First-principles data

With r2SCAN+rVV10, we obtain for Ru3AlSb4 (P2/m) (no spin) a cell volume per atom of 19.3 Å^3/atom. Experiment gives LiAlO2 (P41212) a volume of 10.43 Å³/atom (345 K, diffraction). With HSE, we obtain for orthorhombic LiAlO2 (lithium aluminate) (Pmmn) a cell volume per atom of 8.1 Å^3/atom. With r²SCAN, we obtain for orthorhombic TiWSi (Fddd) a cell volume per atom of 14.7 Å^3/atom. With r²SCAN, we obtain for LiMnCuGa (F-43m) a cell volume per atom of 13.2 Å^3/atom.